Simulation summary

## tetragonal Fe-Ni-Ag compound Fe2Ni3Ag (P4/mmm, tetragonal)
PET-OMat-S (machine-learned potential) results
remark: without LO-TO splitting
highest optical phonon frequency at Γ: 272 cm-1

## tetragonal Ba-Ca-Mg compound BaCaMg (I4mm, tetragonal)
DFT (r2SCAN) results
remark: without LO-TO splitting
highest optical phonon frequency at Γ: 182 cm-1

## SrCaF2Br2 (P-1)
SevenNet-0 (machine-learned potential) results
remark: without LO-TO splitting
highest optical phonon frequency at Γ: 381 cm-1

## tetragonal Pd-Zn compound Pd7Zn (I4/mmm, tetragonal)
hybrid DFT (HSE06) results
remark: without LO-TO splitting
highest optical phonon frequency at Γ: 227 cm-1

## 2H-NbS2, +6.75% shear strain between [1-100] and [0001]
rev-vdW-DF2 results
remark: without LO-TO splitting
highest optical phonon frequency at Γ: 400 cm-1
experiment: unstrained NbS2 (3-layer polytype, R3m): highest zone-centre phonon = 450 cm⁻¹ (Raman spectroscopy)

## monoclinic Ag2 Cd1 Se1 Si1 Te3 (Cm, monoclinic)
hybrid DFT (HSE06) results
remark: without LO-TO splitting
highest optical phonon frequency at Γ: 384 cm-1

## Rb2ZnO2 (Ibam)
DFT (r2SCAN) results
remark: without LO-TO splitting
highest optical phonon frequency at Γ: 479 cm-1

## trigonal Cu-Sn compound Cu2Sn3 (P-3m1, trigonal)
PET-OMAD-S (machine-learned potential) results
remark: without LO-TO splitting
highest optical phonon frequency at Γ: 160 cm-1

## rhombohedral Ba-Pt compound BaPt (R-3m, rhombohedral)
DFT (r2SCAN) results
remark: without LO-TO splitting
highest optical phonon frequency at Γ: 141 cm-1

## orthorhombic rhenium titanium molybdenum telluride ReTiMo2Te8 (Pmm2, orthorhombic)
rVV10 results
remark: without LO-TO splitting
highest optical phonon frequency at Γ: 265 cm-1

## tetragonal Al1 Mg6 Si1 (P4/mmm, tetragonal)
DFT (PBEsol) results
remark: without LO-TO splitting
highest optical phonon frequency at Γ: 282 cm-1

## monoclinic strontium silver copper sulfide Sr2AgCuS4 (C2/m, monoclinic)
PET-OMAD-S (machine-learned potential) results
remark: without LO-TO splitting
highest optical phonon frequency at Γ: 339 cm-1

## cubic lithium sodium zinc fluoride Li2NaZnF6 (Fm-3m, cubic)
DFT (PBEsol) results
remark: without LO-TO splitting
highest optical phonon frequency at Γ: 527 cm-1

## rhombohedral Ag1 Ca1 I1 Te1 (R-3m, rhombohedral)
HSE06+D3 results
remark: without LO-TO splitting
highest optical phonon frequency at Γ: 216 cm-1

## wurtzite CdTe (P63mc), +1% biaxial strain in the (11-20) plane
DFT (PBEsol) results
remark: without LO-TO splitting
highest optical phonon frequency at Γ: 141 cm-1
experiment: unstrained CdTe (F-43m): highest zone-centre phonon = 141 cm⁻¹ (Raman scattering)

## cubic Nb-Ir-Cu-Al compound NbIrCuAl (F-43m, cubic)
DFT (r2SCAN) results
remark: without LO-TO splitting
highest optical phonon frequency at Γ: 284 cm-1

## ferroelectric LiTaO3 (R3c), +1.6% biaxial strain in the (10-10) plane, other dimensions held
DFT (PBEsol) results
remark: without LO-TO splitting
highest optical phonon frequency at Γ: 889 cm-1

## orthorhombic Au1 La1 S1 Sr1 Te2 (Cmcm, orthorhombic), +1.6% biaxial strain in the (001) plane, other dimensions held
DFT (PBEsol) results
remark: without LO-TO splitting
highest optical phonon frequency at Γ: 240 cm-1

## orthorhombic Cu2 Ge1 Hg1 Se2 Te2 (Fmm2, orthorhombic), -1.6% biaxial strain in the (010) plane
DFT (PBEsol) results
remark: without LO-TO splitting
highest optical phonon frequency at Γ: 247 cm-1

## tetragonal calcium silver zinc silicide CaAgZnSi2 (I-4m2, tetragonal), -1.5% biaxial strain in the (001) plane
hybrid DFT (HSE06) results
remark: without LO-TO splitting
highest optical phonon frequency at Γ: 467 cm-1

## orthorhombic Al5 As3 N2 (Imm2, orthorhombic)
PET-MAD-S 1.6 (machine-learned potential) results
remark: without LO-TO splitting
highest optical phonon frequency at Γ: 704 cm-1

## tetragonal calcium strontium hafnium oxide Ca2SrHf2O7 (I4/mmm, tetragonal)
DFT (r2SCAN) results
remark: without LO-TO splitting
highest optical phonon frequency at Γ: 761 cm-1

## tetragonal Ta-Ru-Co compound Ta4RuCo (I422, tetragonal)
PET-OMat-S (machine-learned potential) results
remark: without LO-TO splitting
highest optical phonon frequency at Γ: 289 cm-1

## monoclinic sodium palladium oxide Na2PdO3 (C2/m, monoclinic)
DFT (PBEsol) results
remark: without LO-TO splitting
highest optical phonon frequency at Γ: 544 cm-1

## In4S2Te3Se (P1), -1% biaxial strain in the (010) plane
hybrid DFT (HSE06) results
remark: without LO-TO splitting
highest optical phonon frequency at Γ: 342 cm-1

## orthorhombic Co-Ni compound CoNi5 (Cmmm, orthorhombic)
DFT (PBEsol) results
remark: without LO-TO splitting
highest optical phonon frequency at Γ: 299 cm-1

## tetragonal Ag1 Cd1 Cu1 Si1 Te4 (I-4, tetragonal), +2% biaxial strain in the (110) plane, other dimensions held
hybrid DFT (HSE06) results
remark: without LO-TO splitting
highest optical phonon frequency at Γ: 348 cm-1

## cubic cesium strontium osmium oxide Cs2SrOsO6 (Fm-3m, cubic), on the lattice of Rb2SrOsO6
DFT (r2SCAN) results
remark: without LO-TO splitting
highest optical phonon frequency at Γ: 851 cm-1

## tetragonal Ga1 Ge1 Nb2 Sb2 (P-4m2, tetragonal)
PET-OMat-S (machine-learned potential) results
remark: without LO-TO splitting
highest optical phonon frequency at Γ: 221 cm-1

## fluorite-type PtSn2 (Fm-3m), -1% biaxial strain in the (111) plane
hybrid DFT (HSE06) results
remark: without LO-TO splitting
highest optical phonon frequency at Γ: 150 cm-1

## tetragonal ordered Ca0.25Sr0.75S (P4/mmm, tetragonal), +3% biaxial strain in the (100) plane
DFT (r2SCAN) results
remark: without LO-TO splitting
highest optical phonon frequency at Γ: 260 cm-1

## tetragonal zirconium titanium platinum oxide ZrTi2PtO (I4/mcm, tetragonal)
SevenNet-l3i5 (machine-learned potential) results
remark: without LO-TO splitting
highest optical phonon frequency at Γ: 467 cm-1